Within PBEsol, a (100)-oriented film of SnSb (tin antimonide) (thickness ~15 Å, Si replacing the outermost Sn atoms) is found to have an avg. NN distance rNN of 2.885 Å, a separation of the outermost nuclei along the surface normal of 11.70 Å and a substituent–host nearest-neighbor distance in the film of 2.725 Å.
Fe3Co3Pd2PtNi3 [Pm, monoclinic] was studied in PBEsol (remark: doubtful: the cell and its end members may not have kept one structure), where its ΔE_mix vs. Pm FeCoPtNi and Pm FeCoPdNi equals 1.720 meV/atom.
Within PBE+D3(BJ), a two-dimensional (2D) nanosheet of molybdenum vanadium sulfide MoVS4 [Pmma, orthorhombic] (1-layer) is found to have a D(E) averaged from about 0.2 eV below to about 0.2 eV above EF of 0.536 states/eV per atom.
The (11-20) surface of KBiS2 [R-3m] (10.4 Å film) was studied in PBEsol (remark: doubtful: it includes the strain energy of another functional's geometry), where its specific surface energy equals 0.49 J/m².
Within MACE-MPA-0 (machine-learned potential), ordered PbSe0.75S0.25 [Pm-3m, cubic] is found to have a volume of 29.5 Å³/atom.
Within PBEsol, the (11-20) surface of theta-TaN [P-6m2] (7.3 Å film) is found to have an E_vac − EF of 4.47 eV. Measurements on TaN (phase not stated) find a work function of 4.3 eV (film, approximate, gate metal).
Within PBE, a neutral Fe antisite on the Ge site (site 2 of 2) in manganese iron germanide Mn3Fe3Ge2 [Amm2, orthorhombic] (supercell of 32 atoms) (remark: doubtful) is found to have a mean outward displacement of first-shell atoms from the defect site of -0.037 Å and a maximum atomic displacement in the host lattice of 0.065 Å.
Within r²SCAN, Th2Al5Pt [Amm2] (remark: doubtful: the cell and its end members may not have kept one structure) is found to have a ΔE_mix vs. P63/mmc ThPt3 and P63/mmc ThAl3 of -88.88 meV/atom.
Zr2Ti2Si3Ge [P1, triclinic] was studied in LDA, where its D(E) averaged from about 0.4 eV below to about 0.4 eV above EF equals 0.407 states/eV per atom.
Within r²SCAN, the neutral O vacancy (site 2 of 2) in ordered Sn0.5Si0.5O2 [C222_1, orthorhombic] (supercell of 24 atoms) is found to have a mean outward displacement of first-shell atoms from the defect site of -0.157 Å and a maximum atomic displacement in the host lattice of 0.501 Å.
Within HSE06, a sheet of TiZrSnS6 is found to have an EA of 5.30 eV.
ordered CdTe0.25Se0.75 [P-43m, cubic] was studied in PET-OMat-S+D3(BJ) (machine-learned potential), where its volume equals 30.2 Å³/atom.
the Pt-Ag-Cu compound PtAgCu2 [Pmm2, orthorhombic] was studied in EAM (force field), where its volume equals 13.7 Å³/atom.
Within MACE-MPA-0 (machine-learned potential), the Ta-Cr compound TaCr2 [P6_3/mmc, hexagonal] is found to have a formation enthalpy of -0.12 eV/atom. Measurements on TaCr2 (phase not stated) find a formation enthalpy of -27 kJ/mol.
the ordered Sn0.5Ge0.25Si0.25(11-20) surface [R3m, rhombohedral] (4.2 Å layer with hydrogen surface passivation) was studied in PBEsol, where its EA equals 3.33 eV.
A sheet of Bi3SbSe3Te3 [Pm] (2 layers) was studied in LDA, where its electron effective mass equals 0.10 m0.
Within optB88-vdW, the ordered Hf0.5Zr0.5Ge(100) surface [Pmmn, orthorhombic] (4.0 Å slab) (remark: doubtful: it includes the strain energy of another functional's geometry) is found to have a specific surface energy of 1.69 J/m².
the β-cobalt metal(110) surface (7.4 Å slab) was studied in PBE, where its D(E) averaged from about 0.2 eV below to about 0.2 eV above EF equals 1.042 states/eV per atom, its spin polarisation near the Fermi level equals -73.06 % and its maximum spin magnetic moment on a single atom equals 1.851 μ_B.
Fe5Co2Pd3 [P4/mmm] was studied in PBEsol, where its net magnetization equals 1.87 μB per atom.
The neutral Co vacancy (next to 8 Co and 4 Fe) in Fe-Co compound FeCo4 [I4/mmm, tetragonal] (supercell of 25 atoms) was studied in PBE, where its mean outward displacement of first-shell atoms from the defect site equals -0.025 Å and its maximum atomic displacement in the host lattice equals 0.031 Å.
An As-on-C substitution in BaNCSCl [P2_1/m, monoclinic] (doped with 25% arsenic) was studied in PBEsol, where its net magnetic moment of the simulation cell (spin only) equals 1 μ_B and its maximum spin magnetic moment on a single atom equals 0.361 μ_B.
Within PBE0@PBE, a two-dimensional (2D) nanosheet of Bi2Te2S [R-3m, rhombohedral] (1-layer) is found to have a theoretical smallest direct gap of 2.405 eV. Experiment gives bulk Bi2Te2S (R-3m) a band gap of 0.22 eV (polycrystal, from the Seebeck coefficient against temperature).
Within PBE, TaAsP [P2/m, monoclinic] is found to have an a-axis length of 7.706 Å, a lattice parameter b of 3.358 Å, a unit cell dimension c of 8.595 Å, a ρ of 9.224 g cm⁻³, an avg. NN distance rNN of 2.538 Å and an angle β between the conventional lattice vectors a and c of 111.7 °.
Within PBEsol, the Sr-Ca-La compound SrCa4La3 [Im-3m, cubic] is found to have a D(E) averaged from about 0.4 eV below to about 0.4 eV above EF of 1.483 states/eV per atom, a GH of 13.49 GPa, an E_Hill of 33.74 GPa, a max. Γ phonon freq. (computed cell) of 159.9 1/cm and a ΔE_mix vs. Pm-3m SrCa and Pm-3m CaLa of 21.54 meV/atom.